Q: What does r2SCAN+U give for BaMn2Fe4O11 (Cc)?
A: The mean Bader charge (Ba) is 1.61 e, the mean Bader charge (Mn) is 2.00 e, the mean Bader charge (Fe) is 1.90 e and the mean Bader charge (O) is -1.20 e.

Task: estimate the r2SCAN+rVV10 result for Ba3SrAs2N (Immm).
Answer: electrons per atom (filled shells, Ba 5p) 5.9, band centre from the Fermi level (filled shells, Ba 5p) -12.83 eV, electrons per atom (filled shells, As 4s) 1.8, band centre from the Fermi level (filled shells, As 4s) -8.73 eV, electrons per atom (filled shells, As 4p) 4.8 and band centre from the Fermi level (filled shells, As 4p) -0.68 eV

Task: estimate the r2SCAN result for tetragonal Rh3Ir2Cu (P4/mmm, #123).
Answer: permittivity at 633 nm (ε1) -30 and permittivity at 633 nm (ε2) 36

Task: estimate the r2SCAN result for TiPd3Pt4 (I4/mmm).
Answer: plasma frequency 4.15 eV, rms Fermi velocity 3.03 ×10⁵ m/s, resistivity times mean free path 11.5 ×10⁻¹⁶ Ω m², lowest plasma frequency 2.66 eV, highest plasma frequency 4.72 eV and resistivity times mean free path along best axis 9.50 ×10⁻¹⁶ Ω m²

Task: estimate the r2SCAN result for tetragonal Nb3P (P4_2/n, #86).
Answer: field gradient Vzz (P) 2.12 ×10²¹ V/m² and field gradient's asymmetry (P) 0.60

Task: estimate the r2SCAN+U result for triclinic Sr2LaWO6 (P-1, #2).
Answer: nearest neighbours (W–O) 1.93 Å, nearest neighbours (La–O) 2.30 Å and nearest neighbours (Sr–O) 2.47 Å

Q: What does r2SCAN give for LiPrTiO4 (P4/nmm) (remark: 4f levels left out)?
A: The calculated least direct gap is 2.96 eV.

Q: What does r2SCAN+rVV10 give for C4H10N8O6 (P-1)?
A: The volume is 8.6 Å³ per atom.
In experiments on it, the volume is 9.00 Å³/atom (150 K, diffraction).

Task: estimate the r2SCAN+U result for orthorhombic Sr3CoTaO7 (Fmm2, #42).
Answer: formation energy -2.88 eV per atom

Task: estimate the r2SCAN result for triclinic Li3Sr2IrO6 (P-1, #2).
Answer: mean electron effective mass 36.00 electron masses

Q: What does r2SCAN give for orthorhombic Pd5CuAu6 (Immm, #71)?
A: The field gradient Vzz (Cu) is 0.62 ×10²¹ V/m², the field gradient's asymmetry (Cu) is 0.40, the quadrupole coupling size (Cu) is 3.28 MHz and the highest NQR line (Cu) is 1.68 MHz.

Q: What does r2SCAN+rVV10 give for RhPdBi4 (P4/mmm)?
A: The nearest neighbours (Rh–Bi) is 2.88 Å and the nearest neighbours (Pd–Bi) is 2.93 Å.

Q: What does r2SCAN give for tetragonal GdNi9In2 (P4/mbm, #127)?
A: The mean Bader charge (Gd) is 1.59 e, the mean Bader charge (Ni) is -0.27 e and the mean Bader charge (In) is 0.40 e.

Q: What does r2SCAN give for orthorhombic LaAlGe2 (Cmcm, #63)?
A: The volume is 22.5 Å³ per atom.

Task: estimate the r2SCAN result for cubic MgZrAg2 (Fm-3m, #225).
Answer: interband ε2 (0.5 eV) 46, interband ε2 (0.75 eV) 39, interband ε2 (1 eV) 31, interband ε2 (1.25 eV) 26, interband ε2 (1.5 eV) 17 and interband ε2 (2 eV) 15

Q: What does r2SCAN+rVV10 give for Li2BaGeTeS3 (Cm)?
A: The field gradient Vzz (Li) is 0.145 ×10²¹ V/m², the field gradient's asymmetry (Li) is 0.21, the quadrupole coupling size (Li) is 0.140 MHz, the highest NQR line (Li) is 0.070 MHz, the field gradient Vzz (Ba) is -2.28 ×10²¹ V/m² and the field gradient's asymmetry (Ba) is 0.92.

Task: estimate the r2SCAN+rVV10 result for triclinic La7MnBr12 (P-1, #2).
Answer: nearest neighbours (La–Mn) 2.78 Å and nearest neighbours (La–Br) 2.99 Å

Task: estimate the HSE06 result for triclinic C18H14O3 (P-1, #2).
Answer: calculated least direct gap 1.91 eV and calculated band gap with spin-orbit coupling 1.84 eV

Task: estimate the r2SCAN+rVV10 result for trigonal CsMgAsCl6 (P312, #149).
Answer: formation energy -1.64 eV per atom

Q: What does r2SCAN give for rhombohedral Cs2LiCu3F12 (R-3m, #166)?
A: The calculated band gap is 0.97 eV.

Task: estimate the r2SCAN result for orthorhombic Y2NiRh (Amm2, #38).
Answer: absorption of a small sphere in water (400 to 700 nm) 15 μm²/μm³ and absorption of a small sphere in water (700 to 1350 nm) 4.3 μm²/μm³

Q: What does r2SCAN give for TiVW (P4/nmm)?
A: The states at Fermi level with spin-orbit coupling is 1.13 per eV per atom and the cohesive energy with spin-orbit coupling is 5.60 eV/atom.

Task: estimate the r2SCAN result for cubic ZrNiCu4 (F-43m, #216).
Answer: electrons per atom (filled shells, Zr 4d) 3.3, band centre from the Fermi level (filled shells, Zr 4d) -2.56 eV, electrons per atom (filled shells, Ni 3d) 8.9, band centre from the Fermi level (filled shells, Ni 3d) -1.34 eV, electrons per atom (filled shells, Cu 3d) 9.7 and band centre from the Fermi level (filled shells, Cu 3d) -3.35 eV

Q: What does r2SCAN give for Ti2NbRu3 (P4/mmm)?
A: The volume is 14.8 Å³ per atom.

Q: What does HSE06 give for monoclinic CsCoScCl6 (C2, #5)?
A: The sizes of the largest moments within atomic spheres (Co) is 2.69 μB.

Q: What does r2SCAN give for orthorhombic CaMnGa4 (Pmma, #51)?
A: The resistivity times mean free path along worst axis is 31.4 ×10⁻¹⁶ Ω m².

Q: What does r2SCAN give for monoclinic Ti2Pd4Zn3 (C2/m, #12)?
A: The electrons per atom (filled shells, Ti 3d) is 2.9, the band centre from the Fermi level (filled shells, Ti 3d) is -2.45 eV, the electrons per atom (filled shells, Pd 4d) is 9.3, the band centre from the Fermi level (filled shells, Pd 4d) is -3.97 eV, the electrons per atom (filled shells, Zn 3d) is 10 and the band centre from the Fermi level (filled shells, Zn 3d) is -7.79 eV.

Q: What does r2SCAN+rVV10 give for C13H10INO4 (P-1)?
A: The electrons per atom (filled shells, C 2p) is 2.6, the band centre from the valence band top (filled shells, C 2p) is -5.26 eV, the electrons per atom (filled shells, H 1s) is 0.7, the band centre from the valence band top (filled shells, H 1s) is -5.54 eV, the electrons per atom (filled shells, O 2p) is 4.5 and the band centre from the valence band top (filled shells, O 2p) is -4.62 eV.

Q: What does r2SCAN give for trigonal Y2HfAs3 (P-3m1, #164)?
A: The mean interband ε2 from 800 to 2500 nm is 13.

Task: estimate the HSE06 result for cubic Au3Sb (Pm-3m, #221).
Answer: calculated band gap 0.00 eV

Task: estimate the HSE06 result for KPt3O6 (Cmmm).
Answer: calculated band gap 0.00 eV

Q: What does r2SCAN give for rhombohedral BaMgPdAg (R3m, #160)?
A: The permittivity at 633 nm (ε1) is -6.3 and the permittivity at 633 nm (ε2) is 6.8.